DFT results

| crystal | space group | system | method | result | experiment |
|---|---|---|---|---|---|
| Cu2Ni5 | Immm, orthorhombic | - | DFT-r2SCAN | volumetric mass density 9.28 g cm⁻³; decomposition energy (negative if stable) 50 meV/atom; E_coh 4.39 eV per atom; total density of states (TDOS) at EF 1.09 per eV per atom | - |
| iron Σ5(210) tilt boundary with zirconium as a segregated impurity | - | - | Our DFT code (PBE) | mean solute segregation energy -1.24 eV per solute; segregation energy of the least strongly bound solute atom -1.24 eV; excess free volume per unit boundary area 1.19 Å | - |
| CN\|Si1Ge1\|F with 20×10¹² holes per cm² | - | - | Our DFT code (LDA, charged gate) | Stark shift ΔEg -31 meV | - |
| SrO2 (strontium dioxide) | I4/mmm, tetragonal | compare: structure | PBE against the same structure | energy with respect to the lower-energy polymorph reported for the trial (PBE) 37 meV/atom | - |
| PdNiO4 | Fdd2, orthorhombic | - | r2SCAN+rVV10 | formation energy -0.66 eV per atom | - |
| WVSi4 | P6422, hexagonal | H_i defect | DFT-r2SCAN | binding energy for single-H insertion -1.25 eV; ΔV on adding one H atom 2.5 Å³; change in total magnetization of the cell upon insertion of one H atom 0.00 Bohr magnetons | - |
| SrCs2F4 | I4/mmm, tetragonal | - | r2SCAN+rVV10 | atomic volume 23.4 A^3/atom | - |
| germanium–germanium center in GaN | - | - | VASP (PBE+U) | trap level above the valence band edge 1.105 eV; PL energy 1.89 eV; radiative capture coefficient Cn 1.74 10⁻¹³ cm³/s | - |
| Re2B | I4/mcm, tetragonal | - | DFT-PBE | volumetric mass density 18.17 g cm⁻³; decomposition energy (negative if stable) 81 meV/atom; E_coh 7.48 eV per atom; total density of states (TDOS) at EF 0.42 per eV per atom | - |
| Bi2SrO6 | P-31m, trigonal | - | G0W0@r2SCAN | calculated difference between the direct and fundamental G0W0 band gaps without excitonic effects 0.21 eV | - |
| Ba3NiCu2 | Cmcm | - | DFT-r2SCAN | atomic volume 33.4 A^3/atom | - |
| MoBe2MgO6(01-12) | R-3, rhombohedral | - | band alignment in G0W0 (on r2SCAN's bands) | quasiparticle ionisation energy (IE) from G_0W_0 9.00 eV; depth of the G0W0 conduction band minimum below the vacuum level at the most stable surface 4.99 eV | - |
| C14 zirconium dialuminide | - | - | DFT-r2SCAN | formation energy -0.61 eV per atom | formation enthalpy -169 kJ/mol (give or take 0.023, at 298 K, by solution calorimetry) |
| Rh2PaLi(110) | Fm-3m, cubic | - | DFT-r2SCAN | E_surf 1.03 J/m^2 | - |
| MgLi2O2 | P-3m1, trigonal | - | DFT-r2SCAN | atomic volume 8.4 A^3/atom | - |
| SrSF | I4/mmm, tetragonal | - | DFT-r2SCAN | volumetric mass density 3.74 g cm⁻³; E_coh 4.79 eV per atom | - |